Cs2AuAs (Cmcm) (+1.5% biaxial strain in the (001) plane) was studied in DFT-PBEsol, where its lowest optical-branch frequency at the BZ center (negative for an imaginary mode) equals 33.67 1/cm.

NaMoTl2F6 (No. 225) (+1% biaxial strain in the (111) plane) was studied in DFT-PBEsol, where its largest single-site spin moment (m_max) equals 1.882 μB, its strain energy Es equals 0.460 meV atom⁻¹ and its direction-averaged in-plane stress σip (positive for tension) equals 0.520 GPa.

Within r²SCAN+D3(BJ), Tl2Ga2SSe3 (No. 160) is found to have a heat of formation of -0.43 eV per atom.

Within DFT-HSE06, CaLaTeSe (No. 160) is found to have a DOS within ~0.2 eV of EF of 0.378 states/eV per atom and an avg. Fermi velocity vF of 5.949 10⁵ m/s.

Ca3Mg3Ge2O2 (No. 42) was studied in TPSS (remark: doubtful: it includes the strain energy of another functional's geometry), where its heat of formation equals -1.38 eV per atom.

Within PET-OMat-S (machine-learned potential), Ga2AlPSb2 (No. 156) is found to have a GH of 30.22 GPa, a modulus of elasticity (Hill average) of 75.87 GPa, a C11 of 95.10 GPa, a C12 of 31.94 GPa, a C13 of 24.96 GPa and a C33 of 111.6 GPa.

Within DFT-r2SCAN, Rb4I3BrF4 (Amm2) (+1% uniaxial strain along [001]) (remark: without LO-TO splitting) is found to have a highest-frequency Γ mode without LO–TO splitting of 258 1/cm.

W2Ti4C5Si (P3m1) (on the lattice of W2Mo4C5Si) was studied in DFT-r2SCAN, where its ⟨dNN⟩ equals 2.190 angstrom and its average Ti-site bond length (first coordination sphere) equals 2.192 angstrom.

Within WC, HfZrMo4 (F-43m) is found to have a volume per atom of 17.7 Å^3/atom.

Within BEEF-vdW, KLaS2 (P63/mmc) is found to have a harmonic average of the effective mass of holes over crystal directions of 1.685 m₀, a GH of 21.36 GPa, a modulus of elasticity (Hill average) of 53.75 GPa, a C11 of 75.99 GPa and a C12 of 25.07 GPa.

In experiments on PdSn2 (I41/acd), the formation enthalpy is -0.518 eV per atom (at 300 K, by direct drop calorimetry). Within DFT-r2SCAN, PdSn2 (Pnnm) is found to have a heat of formation of -0.31 eV per atom.

Within DFT-HSE06, Ti3AgGa2 (P4/mmm) is found to have a DOS within ~0.2 eV of EF of 0.635 states/eV per atom.

Within DFT-PBEsol, In4PSb3 (No. 160) (-3% biaxial strain in the (0001) plane) (remark: without LO-TO splitting) is found to have a highest-frequency Γ mode without LO–TO splitting of 300 1/cm.

Within DFT-r2SCAN, NaAlSbH (No. 186) is found to have a heat of formation of -0.38 eV per atom.

Si4GeSn3 (No. 3) (+2.4% uniaxial strain along [001], other dimensions held) was studied in HSE12s, where its strain energy Es equals 5.230 meV atom⁻¹ and its σ_uniaxial (tensile > 0) equals 2.720 GPa.

MgCuP (No. 129) was studied in DFT-r2SCAN (remark: without LO-TO splitting), where its highest-frequency Γ mode without LO–TO splitting equals 346 1/cm.

Within DFT-r2SCAN, HgSn2ZnTe4 (C2/m) is found to have an average distance from the Hg site to its 6 nearest neighbors of 3.100 angstrom.

Measurements on Sn2S3 (Pnma) find a volume of 23.28 Å³/atom (diffraction). Within r²SCAN+rVV10, Sn2S3 (tin sesquisulfide) (No. 12) is found to have a volume per atom of 23.1 Å^3/atom.

Within GW (G0W0 from PBE), AlVO4 (aluminum vanadate) (No. 216) is found to have a calculated lowest direct bandgap of 6.773 eV.

MnIr2 (No. 65) (+3.6% uniaxial strain along [010]) was studied in DFT (LDA), where its DOS within ~0.2 eV of EF equals 1.067 states/eV per atom, its spin polarisation in the vicinity of the Fermi level equals 0.65 % and its largest single-site spin moment (m_max) equals 1.373 μB.

Within RS-DDH+SOC, GaAlN2 (No. 160) (-1% biaxial strain in the (10-10) plane) is found to have a calculated lowest direct bandgap of 4.356 eV.

K4InI3Br2 (No. 12) (+2% uniaxial strain along [010]) was studied in DFT-HSE06, where its calculated energy gap equals 3.44 eV.

Within WC, TiPd2Cu (No. 139) is found to have a DOS within ~0.2 eV of EF of 0.482 states/eV per atom and an avg. Fermi velocity vF of 4.062 10⁵ m/s.

SrTiN2 (No. 166) was studied in RPA@r²SCAN, where its heat of formation equals -1.20 eV per atom.